First-principles data

GaVC2 [P63mc] / RPBE / theoretical lowest direct bandgap 1.064 eV
YInGa2Al2P6 [Cm], under biaxial strain of -2.4% in the (010) plane / DFT (PBEsol) / theoretical lowest direct bandgap 1.161 eV
Ca2Bi2Se5 [P-3m1] / LDA (VWN) / theoretical lowest direct bandgap 0.699 eV
InGaCdO4 [R3m] / r2SCAN+rVV10 / theoretical lowest direct bandgap 1.133 eV
SbSeS [C2/m] / PBE+D3(BJ) / theoretical lowest direct bandgap 0.901 eV
SiGe7 [Amm2], -1% uniaxial deformation along [010] / hybrid DFT (HSE06) / theoretical lowest direct bandgap 0.541 eV
WMo3S6Se2 [Cm], at 6 GPa / HSE06@PBE / theoretical lowest direct bandgap 1.873 eV
GeCSi2O8 [C2] / HSE06@PBE / theoretical lowest direct bandgap 6.478 eV
Ga2AlN3 [Cm] / AM05 / theoretical lowest direct bandgap 2.676 eV [experiment: Ga2AlN3 (alloy, P63mc): band gap = 4.09 eV (film, photoluminescence peak)]
zinc selenide [P63mc], cell parameters taken from ZnS / GW (G0W0@PBE) / theoretical lowest direct bandgap 2.970 eV [experiment: unstrained ZnSe (hexagonal, P63mc): band gap = 2.79 eV]
zabuyelite (Li2CO3) [C2/c] / HSE06@PBE / theoretical lowest direct bandgap 7.343 eV [experiment: optical gap = 7.5 eV (roughly, between 7.1 and 7.6 eV by the onset's assumed shape, at 295 K, by reflection electron energy loss spectroscopy)]
HfZrGe2O8 [Pmmm] / r2SCAN0 / theoretical lowest direct bandgap 3.701 eV
GaIn2N3 [P-3m1] / DFT (PBEsol) / theoretical lowest direct bandgap 0.332 eV
HfSnS4 [I41/a] / DFT (PBE) / theoretical lowest direct bandgap 0.477 eV
CaAl2ZrO6 [R32], pressurized to 3 GPa / WC / theoretical lowest direct bandgap 3.743 eV
Zn2Hg2Se3Te [Pm], at 6 GPa / DFT (PBEsol) (remark: doubtful: the gap is so narrow that the bands may be crossed or inverted) / theoretical lowest direct bandgap 0.125 eV
Bi5AsSe3Te3 [P3m1] / hybrid DFT (HSE06) (remark: doubtful: the k-points may have missed a band edge, or a crossing of bands) / theoretical lowest direct bandgap 0.411 eV
cubic barium titanate, pressurized to 3 GPa / GW (G0W0@PBE) / theoretical lowest direct bandgap 3.172 eV [experiment: BaTiO3 (Pm-3m) at ambient pressure: band gap = 3.41 eV (thermal gap from high-temperature equilibrium conductivity (above 600 C), conductivity minimum vs PO2)]
SnSiGe2 [R3m], under biaxial strain of -0.8% in the (0001) plane / LAK (remark: doubtful: the gap is so narrow that the bands may be crossed or inverted) / theoretical lowest direct bandgap 0.141 eV
In2AuCl3 [P-3m1], pressurized to 3 GPa / DFT (PBEsol) / theoretical lowest direct bandgap 0.929 eV
SnWO5 [Pm], +2.25% biaxial strain in the (010) plane, other dimensions held / PBE0@PBE / theoretical lowest direct bandgap 4.044 eV
YScB2O6 [R-3], under biaxial strain of +1% in the (0001) plane / HSE03 / theoretical lowest direct bandgap 6.218 eV
W2S3Se, 2D form, uniaxial Δa/a_0 = +1.5% at fixed transverse dimensions, with a the shortest lattice vector / DFT (PBEsol) / theoretical lowest direct bandgap 1.761 eV
YScAlN3 [Imm2], -3% equibiaxial strain in (010), other strain components zero / DFT (PBEsol) / theoretical lowest direct bandgap 0.993 eV
zinc telluride, 2D form / hybrid DFT (HSE06) / theoretical lowest direct bandgap 1.855 eV
InGaS2 [P-6m2] / r2SCAN+D4 / theoretical lowest direct bandgap 1.421 eV
chalcopyrite copper gallium diselenide, +1.6% equibiaxial strain in (001), other strain components zero / DFT (PBE) (remark: doubtful: the gap is so narrow that the bands may be crossed or inverted) / theoretical lowest direct bandgap 0.076 eV [experiment: unstrained CuGaSe2 (chalcopyrite, I-42d): band gap = 1.63 eV (298 K)]
LaTa3O9 [C2/m], +1.6% uniaxial deformation along [001] / HSE06@PBE / theoretical lowest direct bandgap 4.361 eV
Mg2ZnO3 [P-3m1], +2% equibiaxial strain in (0001), other strain components zero / PBE0@PBE / theoretical lowest direct bandgap 4.776 eV
Na5Cl4Br [R-3m], under biaxial strain of -1.5% in the (0001) plane / PBEsol0 / theoretical lowest direct bandgap 6.102 eV
Li2SrNb2O7 [Cmcm] / HSE06@PBE (remark: doubtful: the cell may not be fully relaxed) / theoretical lowest direct bandgap 3.739 eV
In2GaAlO6 [Cm] / DFT (PBEsol) / theoretical lowest direct bandgap 1.508 eV